Computed values

At the DFT (PBEsol) level, tetragonal Al<sub>3</sub>As<sub>2</sub>Sb in I-4m2, #119 shows a transverse acoustic velocity v<sub>T</sub> in polycrystalline form of 2.987 km s⁻¹ and a Debye temperature derived from elastic moduli of 338.8 K.

According to r2SCAN meta-GGA, hexagonal Sn in P6<sub>3</sub>/mmc, #194 has a C<sub>33</sub> of 90.04 GPa, a C<sub>44</sub> of 21.66 GPa, a Poisson's ratio (Voigt–Reuss–Hill average) of 0.254, a Vickers hardness predicted by an empirical model of 3.857 GPa, a speed of sound (longitudinal, polycrystalline) of 3.726 km s⁻¹ and a transverse acoustic velocity v<sub>T</sub> in polycrystalline form of 2.140 km s⁻¹. In the lab, Sn (I41/amd) shows a Poisson's ratio of 0.36, a Knoop hardness of 7.1 kgf/mm² (100 g load, mechanically polished), a longitudinal speed of sound of 3380 m/s (293 K) and a transverse speed of sound of 1.7 km/s.

According to BLYP, cubic CdS in F-43m, #216 has a polycrystalline shear modulus in the Voigt-Reuss-Hill approximation of 17.69 GPa, a Hill-averaged Young's modulus of 47.13 GPa, a C<sub>11</sub> of 60.56 GPa, a C<sub>12</sub> of 39.96 GPa and a C<sub>44</sub> of 25.40 GPa. As measured, CdS (P63mc) has a Young's modulus of 45 GPa. As measured, CdS (hexagonal, P63mc) has a shear modulus of 15 GPa (293 K, polycrystal average from single-crystal data).

At the DFT (PBE) level, orthorhombic Nd<sub>2</sub>Os<sub>3</sub>Co<sub>2</sub>C<sub>4</sub> in Pbam, #55 shows a unit-cell parameter a of 9.658 Å, a unit cell dimension b of 10.81 Å and a c of 3.188 Å.

According to GW (G0W0 from PBE), tetragonal CaHfO<sub>2</sub>S in P4/mmm, #123 (3 GPa) has a calculated E<sub>g</sub> of 3.57 eV.

According to DFT (PBE), FeRu in P4/mmm (+1% uniaxial strain along [100]) (remark: doubtful; without LO-TO splitting) has a top zone-centre optical mode of 148 cm^-1.

According to r2SCAN meta-GGA, orthorhombic LaTaO<sub>4</sub> in Cmmm, #65 (using the YTaO<sub>4</sub> cell parameters) has an average distance from each atom to its closest neighbor of 1.995 Å and an average of the 6 shortest interatomic distances from the La site of 2.282 Å.

According to DFT (PBEsol), thortveitite-type In<sub>2</sub>Si<sub>2</sub>O<sub>7</sub> has a unit-cell parameter a of 6.634 Å, a unit cell dimension b of 8.659 Å, a c of 4.731 Å, a crystallographic density D<sub>x</sub> of 4.982 g cm⁻³, an average distance from each atom to its closest neighbor of 1.724 Å and a β (conventional cell) of 102.6 deg. In the lab, In2Si2O7 (C2/m) shows a = 6.626, b = 8.604, c = 4.707 Å (single crystal, 300 K, single-crystal X-ray diffraction, on the paper's own axes) and a density of 5112 kg/m³, or 5.112 g/cm³.

According to DFT (PBE), monoclinic BaZnOSe in Pm, #6 (-1.5% biaxial strain parallel to (001)) has a unit-cell parameter a of 7.115 Å, a unit cell dimension b of 3.785 Å, a c of 13.59 Å, a crystallographic density D<sub>x</sub> of 5.415 g cm⁻³, an average distance from each atom to its closest neighbor of 2.269 Å and a minimum distance from Zn to its nearest neighbors of 1.891 Å.

At the PET-OMAD-S+D3(BJ) (machine-learned potential) level, Cd4HgTe5 in I-4 (-1% biaxial strain in the (001) plane) shows a cell volume per atom of 32.9 A^3/atom.

According to DFT (PBE), tetragonal CoFeNi<sub>2</sub> in P4mm, #99 (uniaxial strain ε = -1% along [001]) has a unit-cell parameter a of 2.497 Å, a c of 7.097 Å, a crystallographic density D<sub>x</sub> of 8.711 g cm⁻³, an average distance from each atom to its closest neighbor of 2.477 Å, a minimum distance from Ni to its nearest neighbors of 2.457 Å and a maximum distance from Ni to its first-shell neighbors of 2.508 Å.

According to PBE+D4, a nanosheet of Bi<sub>2</sub>As<sub>2</sub>SeTe<sub>2</sub>S<sub>3</sub> (using the Bi<sub>2</sub>Sb<sub>2</sub>SeTe<sub>2</sub>S<sub>3</sub> cell parameters) has a CBM depth below vacuum of 4.99 eV.